formula	space group	system	functional	remark	result	measured
inverse perovskite Ca3SnO	-	-0.75% uniaxial strain along [111]	r²SCAN-L	-	mean atomic volume 22.1 Å³/atom	unstrained Ca3SnO (Pm-3m): volume 22.59 Å³/atom (diffraction)
tetragonal SrAg4	I4/mmm	-0.8% biaxial strain in the (100) plane	r²SCAN	-	cell length c 12.01 Å; volumetric mass density 7.422 g cm⁻³; mean distance to the closest neighbouring atom 2.848 Å; distance from strontium to the closest atom in its first coordination shell 3.384 Å; maximum first-shell bond length around strontium 3.760 Å; strain perpendicular to the (100) plane 1.489 %	-
rhombohedral W7Co6	R-3m	-1.2% biaxial strain in the (10-10) plane	HSEsol	-	calculated band-gap energy 0.00 eV	-
orthorhombic Ni3Sn	Pmmn	-	r²SCAN	-	enthalpy of formation -0.14 eV atom⁻¹	Ni3Sn (LT, P63/mmc): formation enthalpy -93.8 kJ/mol (298 K)
triclinic Cu2AlBS4	P1	-	DSH	-	calculated band-gap energy 2.11 eV	-
RbLiPtF6	P-31c	-	PET-MAD-S 1.6 (machine-learned potential)	-	S-wave velocity of the polycrystalline material 1.766 km/s; θD from elastic constants 230.7 K	-
Pt2Ni3Al5	C2/m	-	r²SCAN	-	mean atomic volume 12.9 Å³/atom	-
orthorhombic MoIr	Pnma	-1% uniaxial strain along [001]	GGA-PBEsol	-	electronic density of states near the Fermi level (within about 0.4 eV) 0.765 states/eV per atom; strain energy 2.337 meV/atom; uniaxial stress (+ tensile, − compressive) -4.707 GPa	-
Ta5AgIn4	P4/mmm	at 16 GPa	MGGAC	-	RI at 193 nm 2.054	-
tetragonal Mg2NaAlSe4	I-42m	on the lattice of Mg2AgAlSe4	GGA-PBEsol	-	calculated band-gap energy 2.68 eV	-
rhombohedral Ga7N6Sb	R3m	-	PET-OMat-S (machine-learned potential)	-	mean atomic volume 14.7 Å³/atom	-
orthorhombic Cu4InGaAl2S8	Amm2	-	GGA-PBEsol	-	electron effective mass 0.16 m_0	-
tetragonal Au3In	I4/mmm	-	GGA-PBEsol	-	mean atomic volume 18.0 Å³/atom	Au3In (Pmmn): volume 17.98 Å³/atom (diffraction)
hexagonal BaSb	P63/mmc	-	r²SCAN	-	mean atomic volume 42.9 Å³/atom	-
HfTiGe	P4/nmm	-	SCAN+rVV10	-	mean atomic volume 17.3 Å³/atom	-
orthorhombic SrSc2S3O	Cmc21	+0.75% biaxial strain in the (001) plane	DD-RSH-CAM	-	calculated minimum vertical band gap 2.611 eV	-
trigonal tellurium disulfide (TeS2)	P-3m1	-	rev-vdW-DF2	-	polycrystalline shear modulus in the Voigt-Reuss-Hill approximation 21.13 GPa; polycrystalline Young's modulus (Hill) 52.04 GPa; relative energy vs. the P212121 polymorph -119.8 meV/atom; Poisson's ratio (Voigt–Reuss–Hill average) 0.232	-
monoclinic Au3Ni4	C2/m	on the lattice of Rh3Ni4	LDA	-	electronic density of states near the Fermi level (within about 0.2 eV) 1.558 states/eV per atom; spin polarisation in the vicinity of the Fermi level -49.70 %; highest spin magnetic moment among all atomic sites 0.277 μ_B	-
Sn3PtS6Se2	P3m1	-	vdW-DF-C09	-	electron effective mass 0.50 m_0	-
γ-manganese monoselenide	-	-	SCAN	not the ground state	electron effective mass 0.08 m_0	-
triclinic C10H14N4NiO10	P-1	at 6 GPa	HSEsol	-	calculated band-gap energy 3.59 eV	-
C18H10Cl2O2S2	P-1	-3.6% uniaxial strain along [100], other dimensions held	HISS	-	calculated band-gap energy 2.20 eV	unstrained C18H10Cl2O2S2 (P-1): optical gap 2.08 eV (295 K, optical spectroscopy)
orthorhombic FrCsMnF5	Pmmm	-	HSE06	doubtful	electron effective mass 6.52 m_0	-
HfTaGe	P4/nmm	-	r²SCAN	-	mean atomic volume 18.2 Å³/atom	-
triclinic Pb3HgS4	P1	-	PET-OMAD-S (machine-learned potential)	-	enthalpy of formation -0.44 eV atom⁻¹	-
monoclinic Ag2CdSnTeS2Se	Cm	-	PET-MAD-S 1.6+D3(BJ) (machine-learned potential)	-	enthalpy of formation -0.40 eV atom⁻¹	-
Au2CdGeSe2Te2	Fmm2	-	GGA-PBEsol	-	mean atomic volume 28.2 Å³/atom	-
L12 PtCo3	-	-1.6% biaxial strain in the (110) plane	PET-OMat-S (machine-learned potential)	-	strain energy 10.26 meV/atom; avg. in-plane stress (+ = tension) -9.800 GPa	-
C6H2Cl2O4	P21/c	+2% biaxial strain in the (001) plane	r²SCAN+D3(BJ)	-	mean atomic volume 12.3 Å³/atom	unstrained C6H2Cl2O4 (P21/c): volume 12.31 Å³/atom (100 K, diffraction)
rhombohedral InAl4P4Sb	R3m	-	HSE06	-	mean atomic volume 23.1 Å³/atom	-
rhombohedral LuZn2SbO6	R3	-	MACE-MPA-0 (machine-learned potential)	-	polycrystalline shear modulus in the Voigt-Reuss-Hill approximation 63.35 GPa; polycrystalline Young's modulus (Hill) 140.8 GPa; elastic tensor component C11 219.8 GPa; elastic tensor component C12 69.54 GPa; elastic tensor component C13 11.27 GPa; elastic tensor component C33 56.85 GPa	-
tetragonal Mg2HfIn	P4/mmm	-	MS2	-	electronic density of states near the Fermi level (within about 0.2 eV) 0.442 states/eV per atom; Fermi velocity averaged over the Fermi surface 5.192 10⁵ m/s	-